First-principles data

Ca3SiO (Imma) was studied in revPBE0, where its calculated widest gap near the Fermi level equals 1.256 eV and its calculated gap between filled and empty levels equals 1.256 eV. In the lab, it shows a band gap of 0.87 eV (powder, diffuse reflectance). Within DFT-PBEsol, ST12 Ge is found to have a calculated widest gap near the Fermi level of 0.402 eV and a calculated gap between filled and empty levels of 0.402 eV. La substituting for Y in YSeF (P-6m2) (1 in 8) was studied in DFT-HSE06, where its calculated widest gap near the Fermi level equals 2.292 eV and its calculated gap between filled and empty levels equals 2.292 eV. brownmillerite Sr2In2O5 was studied in DFT-HSE06, where its calculated widest gap near the Fermi level equals 2.306 eV and its calculated gap between filled and empty levels equals 2.306 eV.